formula	symmetry	system	functional	volume [Å³/atom]	experiment
Pb3SnS2Se2	Cmmm	at 4 GPa	PET-MAD-S 1.6 (machine-learned potential)	26	-
cadmoselite (CdSe)	-	at a pressure of 6 GPa	DFT (PBEsol)	26	CdSe (P63mc) at ambient pressure: volume 28.05 Å³/atom (diffraction)
ordered CdS0.5Te0.5	P3m1	-	DFT (PBEsol)	29	-
Mg2Hg2ZnS5	R3m	-	DFT (PBEsol)	23	-
ordered Ge0.5Si3.5C	R3m	-	HSE03	16	-
CsLaTe2	R3m	-	DFT (PBEsol)	42	-
hexagonal ZrO	P-62m	-0.8% uniaxial strain parallel to [1-100]	DFT (PBEsol)	13	unstrained ZrO (Fm-3m): volume 12.33 Å³/atom (diffraction)
ordered PdIn0.5Ga0.5	P4/mmm	-	WC	16	-